Computed values

| compound | symmetry | system | method | remark | result | expt. |
|---|---|---|---|---|---|---|
| MgGa₂Se₄ (magnesium gallium selenide) | I4̄2m, #121 | - | DFT (PBEsol) | - | elastic stiffness coefficient c33 46.86 GPa; elastic stiffness coefficient c44 20.00 GPa; Hill-averaged Poisson ratio 0.297; v_L (polycrystal) 3.710 km s⁻¹; transverse wave speed c_T in a polycrystalline solid 1.993 km s⁻¹; Debye temperature (elastic) 227.6 K | - |
| MgZnTe₂ | I4̄2d, #122 | -0.5% biaxial strain in the (110) plane | PET-OMAD-S (machine-learned potential) | - | lowest Γ-point phonon frequency excluding acoustic modes (imaginary reported as negative) 49.96 cm^-1 | - |
| HgBiOSe | C2 | on the lattice of HgBiOS | HSE06 hybrid DFT | - | theoretical direct gap E_g,dir 2.237 eV | - |
| CrFeCoSi | F4̄3m, #216 | - | r2SCAN meta-GGA | - | magnetic moment 0.8 μB per atom | CrFeCoSi (alloy, Fm-3m): saturation moment per atom 0.705 μB (saturation magnetization) |
| Nb2MoO8 | P1 | +2.4% biaxial strain in the (001) plane, other dimensions held | DFT (PBEsol) | - | lowest Γ-point phonon frequency excluding acoustic modes (imaginary reported as negative) 65.57 cm^-1; ε_∞ (isotropic average) 5.129; orientationally averaged refractive index in the long-wavelength limit 2.265 | - |
| AgZnIn | F4̄3m, #216 | - | r2SCAN meta-GGA | - | bulk resistivity at room temperature 12 uOhm cm | - |
| CuZn₂GaTe₄ | I4̄2m, #121 | +1.6% biaxial strain in the (100) plane, other dimensions held | AM05 | - | E_strained − E_unstrained 4.557 meV per atom; direction-averaged in-plane stress σ_ip (positive for tension) 1.641 GPa | - |
| HfTi₃Ga₂N₂ | P3m1, #156 | on the lattice of HfV3Ga2N2 | HSE06 hybrid DFT | - | electronic DOS in a window of about ±0.2 eV centered on the Fermi energy 0.276 states/eV per atom | - |
| RaBaSe₂ | R3̄m, #166 | - | HSE06 hybrid DFT | without LO-TO splitting | ω_max(Γ) 134 cm^-1 | - |
| NaRhSSe | R3m, #160 | - | DFT (PBEsol) | - | lowest Γ-point phonon frequency excluding acoustic modes (imaginary reported as negative) 106.0 cm^-1; directionally averaged lattice thermal conductivity κ_L at 300 K 6.518 W/m-K; lattice thermal conductivity perpendicular to the c axis at 300 K 9.015 W/m-K; direction-averaged lattice contribution to the thermal conductivity at 300 K with every element isotopically pure 6.594 W/m-K | - |
| AuPd | P6̄m2, #187 | - | DFT (PBEsol) | doubtful | V/N 16 Å³/atom | - |
| C2HgN2S2 | C2/m | at 1.5 GPa | optPBE-vdW | - | lowest Γ-point phonon frequency excluding acoustic modes (imaginary reported as negative) 33.43 cm^-1 | - |